Computed values

cubic perovskite SrTiO3 by DD-RSH-CAM with spin-orbit coupling → calculated band gap 4.32 eV [experimental value: band gap = 3.3 eV (perovskite)]
NaLi6Au5 (space group Immm), (0 1 1) facet by r2SCAN meta-GGA → specific surface energy 0.58 J m⁻²
La2Zr3Ge4 (space group P2_1/c) by r2SCAN meta-GGA → crystal density 6.89 g cm⁻³, E_hull (compound itself excluded from the hull) 3 meV per atom, cohesive energy (E_coh) 5.43 eV per atom, N(EF) 0.61 per eV per atom
CeCuZnP2 (space group P3m1) by r2SCAN meta-GGA → elongation of the Wulff shape 1.06, equilibrium crystal shape (ECS) flatness 1, area fraction of the dominant facet family in the Wulff shape 86 %, weighted surface energy γ̄ (Wulff shape) 0.63 J m⁻², 5 nm particle formation energy -0.785 eV per atom, equilibrium morphology sphericity 0.84
Sc2(SeO3)3 (space group P63/m) by r2SCAN meta-GGA → crystal density 3.51 g cm⁻³, E_hull (compound itself excluded from the hull) -31 meV per atom, cohesive energy (E_coh) 4.86 eV per atom
FeCo4Ni8 (space group C2/m) by r2SCAN meta-GGA → calculated band gap 0.00 eV
Mg8ScIr7F48 (space group R-3) by r2SCAN meta-GGA → average volume per atom 12.6 Å³ per atom
AgZn2AlS4 (space group I-42m) by r2SCAN meta-GGA → bulk elastic modulus 75 GPa
SrAg5 (space group P6/mmm) by r²SCAN+rVV10 → average volume per atom 21.2 Å³ per atom [experimental value: volume = 21.47 Å³/atom (diffraction)]
Ag13Zn2 (space group C2/m) by r2SCAN meta-GGA → net magnetic moment μ 0.00 μB per atom
Sn3Te2Se (space group P-3m1), (10-10) surface by r²SCAN+rVV10 → specific surface energy 0.39 J m⁻²
Sc3Mg3In2 (space group Pm) by r2SCAN meta-GGA → formation energy -0.31 eV per atom
Mn5Fe5Ga2 (space group Cm), (3 1 2) facet by r2SCAN meta-GGA → specific surface energy 1.77 J m⁻²
Cu2CdGeTe3Se (space group Cm) by r2SCAN meta-GGA → average volume per atom 27.2 Å³ per atom
double perovskite La2ZnIrO6 by r2SCAN meta-GGA → formation energy -2.48 eV per atom
UNi4Zn (space group F-43m) by r²SCAN+rVV10 → formation energy -0.25 eV per atom
AgBi (space group Pmma) by r²SCAN+rVV10 → average volume per atom 24.4 Å³ per atom
Cu2MgSnTe4 (space group I-42m), (0 0 1) facet by r²SCAN+rVV10 → VBM depth below vacuum 4.94 eV
KGd(CO3)2 (space group C2/c) by r²SCAN+rVV10 → shear modulus 26 GPa, elastic modulus 67 GPa
Li3Ni4SbO8 (space group P-1) by r²SCAN+U → largest site-resolved magnetic moment 1.66 μ_B, magnetization 0.00 T, energy of the lowest non-ferromagnetic order relative to the ferromagnetic state -49 meV per magnetic atom
2H delafossite CuAlO2 by HSE06 hybrid DFT → calculated smallest direct gap 3.94 eV, crystal density 5.11 g cm⁻³, E_hull (compound itself excluded from the hull) -35 meV per atom [experimental value: CuAlO2 (rhombohedral, R-3m): density = 5.104 g/cm³ (X-ray)]
CdZn4Se5 (space group I-4m2), neutral Cd vacancy, Cd-rich by r²SCAN+rVV10 → E_form 3.26 eV
BaPt5 (space group P6/mmm) by r2SCAN meta-GGA → formation energy -0.57 eV per atom
Ta5P6 (space group P6_3/mcm), (10-13) facet by r2SCAN meta-GGA → work function φ 4.64 eV